First-principles data

crystal	symmetry	system	theory	remark	result	experiment
ScZrRuCo intermetallic	F-43m, no. 216	-	PBEsol	-	density of states within about 0.2 eV of the Fermi level 0.504 states/eV per atom; mean Fermi velocity 3.524 10⁵ m/s	-
lutetium tantalum niobium selenide (Lu2TaNbSe8)	C2, no. 5	-	r2SCAN	-	highest zone-centre vibration of the computed cell 278.7 cm⁻¹; energy of mixing from LuNbSe4 and LuTaSe4 in the C2/c structure -0.133 meV/atom	-
Ti3C2N	P-3m1, no. 164	+2.4% axial strain along [1-100] at fixed cross-section	r2SCAN	-	lowest optical phonon at the zone centre (negative if imaginary) 167.6 cm⁻¹	-
tetragonal Ru2Ge3	-	(001) biaxial strain, ε∥ = +3%, ε⊥ = 0	PET-OMat-S (machine-learned potential)	-	energy relative to the unstrained cell 33.19 meV/atom; mean in-plane stress, positive in tension 10.56 GPa	-
palladium tin selenide (PdSnSe4)	C2/m, no. 12	-	rVV10	without LO-TO splitting	top optical phonon 224 cm⁻¹	-
Hf4Ga2CN	P-3m1, no. 164	-	SCAN+rVV10	doubtful: it includes the strain energy of another functional's geometry	energy of formation -1.1 eV per atom	-
Sr2As2O2Te3	C2/m, no. 12	-	optB86b-vdW	-	calculated band gap 0.5 eV	-
LuCoPO	P4/nmm	-0.75% biaxial strain in the (001) plane	PBEsol	-	volume 13 Å³ per atom	-
FePt intermetallic	Fddd, no. 70	-	PBEsol	-	net moment 1.6 μB per atom	FePt (P4/mmm): net moment 1.7 μB/atom
Ti8Ni2AgPd intermetallic	I4/mmm, no. 139	-	HSE06	-	energy of formation -0.3 eV per atom	-
CsTlIn2Cl4	P2/m	-	r2SCAN	-	calculated smallest direct gap 2.687 eV	-
TaNi5	Cmmm	-	PET-OMat-S (machine-learned potential)	-	volume 12 Å³ per atom	-
W2O2I3Br5	P1, no. 1	-	HISS+SOC	doubtful: it includes the strain energy of another functional's geometry	energy of mixing from WOBr4 and WOI4 in the I4 structure 4.074 meV/atom	-
silver gold sulfide (AgAuS2)	C2/m, no. 12	+2% axial strain along [100] at fixed cross-section	PBEsol+D3	-	density of states within about 0.2 eV of the Fermi level 0.125 states/eV per atom	-
scandium titanium oxide (ScTiO)	P4/nmm, no. 129	-	r2SCAN+rVV10	-	volume 13 Å³ per atom	-
barium calcium aluminum arsenide (Ba2CaAl2As4)	C2/m, no. 12	-	PET-OMAD-S (machine-learned potential)	-	shear modulus (Hill average) 25.09 GPa; Young's modulus (Hill average) 62.85 GPa; Poisson's ratio (Hill average) 0.252; longitudinal speed of sound in a polycrystal 4.010 km/s; transverse speed of sound in a polycrystal 2.308 km/s; elastic Debye temperature 257.0 K	-